{"compound": "orthorhombic CaCl2", "space_group": "Pnnm, #58", "system": "-2.4% (010) biaxial strain", "method": "DFT-PBE", "longest Cl bond length in the first coordination shell [Å]": 2.778, "strain along the (010) plane normal [%]": 2.567}
{"compound": "Tl6SeO6", "space_group": "R-3, #148", "system": "cell parameters taken from Tl6TeO6", "method": "HSE06@PBE", "calculated band gap [eV]": 2.11}
{"compound": "TiTaO4 (titanium tantalum oxide)", "space_group": "I-4m2, #119", "system": "+1.5% uniaxial deformation along [100]", "method": "DFT-PBE", "calculated band gap [eV]": 0.00}
{"compound": "intermetallic CuCo", "space_group": "P-6m2, #187", "method": "MACE-MPA-0 (machine-learned potential)", "remark": "without LO-TO splitting", "highest Γ-point phonon frequency [1/cm]": 245}
{"compound": "ordered PbTi0.5Zr0.5O3", "space_group": "Amm2, #38", "method": "DFT-PBEsol", "volume per atom [Å³ per atom]": 13.4}
{"compound": "intermetallic AuInSn3", "space_group": "Cc, #9", "system": "+0.5% (100) biaxial strain", "method": "revPBE", "average DOS within approximately ±0.2 eV of the Fermi level [states/eV per atom]": 0.441, "mean in-plane stress (negative in compression) [GPa]": 0.321}
{"compound": "WTiO4 (tungsten titanium oxide)", "space_group": "Imm2, #44", "method": "DFT-PBEsol", "remark": "without LO-TO splitting", "highest Γ-point phonon frequency [1/cm]": 830}
{"compound": "Al2Se2Te", "space_group": "R3m, #160", "method": "DFT (LDA)", "formation enthalpy [eV atom⁻¹]": -0.69}
{"compound": "Rb4ZrSe4 (rubidium zirconium selenide)", "space_group": "P-43m, #215", "system": "-1% (110) biaxial strain", "method": "DFT-PBE", "remark": "doubtful", "hole eff. mass (directional harmonic avg.) [m0]": 4.966}
{"compound": "NiCu2", "space_group": "I4/mmm", "system": "+1.6% biaxial strain in the (001) plane", "method": "rev-vdW-DF2", "volume per atom [Å³ per atom]": 11.5}
{"compound": "ordered W0.75Mo0.25Se2", "space_group": "P-6m2, #187", "system": "-0.5% (0001) biaxial strain", "method": "PBE+D3(BJ)", "calculated band gap [eV]": 0.81}
{"compound": "NiCu8Sb3 (nickel copper antimonide)", "space_group": "I-4m2, #119", "system": "+0.5% uniaxial deformation along [001]", "method": "DFT-PBE", "average DOS within approximately ±0.4 eV of the Fermi level [states/eV per atom]": 0.367}
{"compound": "SnReS4 (tin rhenium sulfide)", "space_group": "Imma, #74", "method": "hybrid DFT (HSE06)", "total magnetic moment per atom [Bohr magnetons per atom]": 0.18}
{"compound": "AgBiSCl2", "space_group": "Cmcm", "method": "PBE+D3(BJ)", "hole eff. mass (directional harmonic avg.) [m0]": 0.877}
{"compound": "NiCo2SiGe", "space_group": "P-6m2, #187", "system": "+1.5% (0001) biaxial strain", "method": "DFT (LDA)", "average DOS within approximately ±0.2 eV of the Fermi level [states/eV per atom]": 0.990}
{"compound": "Pb2CuMgO4 (lead copper magnesium oxide)", "space_group": "P4/mmm, #123", "method": "DFT-PBE", "formation enthalpy [eV atom⁻¹]": -0.91}
{"compound": "GaP (gallium phosphide)", "space_group": "P63/mmc, #194", "method": "HSE03", "calculated band gap [eV]": 0.00, "measured": "GaP (F-43m): band gap = 2.3 eV (p-type)"}
{"compound": "La2LuScO6", "space_group": "Pm", "system": "on the lattice of La2LuYO6", "method": "DFT (r2SCAN)", "calculated band gap [eV]": 4.21}
{"compound": "ordered Sn0.375Si0.625", "space_group": "P-43m, #215", "method": "GFN1-xTB (tight binding)", "remark": "without LO-TO splitting", "highest Γ-point phonon frequency [1/cm]": 437}
{"compound": "Sn3CGe2", "space_group": "P3m1, #156", "method": "PET-OMat-S (machine-learned potential)", "G_H [GPa]": 27.87, "isotropic Young's modulus in the Voigt–Reuss–Hill (VRH) scheme [GPa]": 71.09, "C11 [GPa]": 87.44, "C12 [GPa]": 35.59, "C13 [GPa]": 28.91, "C33 [GPa]": 114.8}
{"compound": "NbWS4", "space_group": "P-6m2", "system": "on the lattice of NbWSe4", "method": "LAK", "average DOS within approximately ±0.2 eV of the Fermi level [states/eV per atom]": 0.517}
{"compound": "alpha-PbO2-type SnO2", "space_group": "Pbcn, #60", "system": "-2% (010) biaxial strain", "method": "DFT (LDA)", "volume per atom [Å³ per atom]": 11.6, "measured": "unstrained SnO2 (P42/mnm): volume = 11.92 Å³/atom (diffraction)"}
{"compound": "MgSiNSb", "space_group": "P3m1, #156", "system": "+2% uniaxial deformation along [0001]", "method": "RPBE", "ΔE vs. the undeformed cell [meV/atom]": 2.065, "uniaxial stress (tension positive) [GPa]": 1.538}
{"compound": "CuAu-type NaBi", "method": "r²SCAN+SOC", "bulk modulus B [GPa]": 29}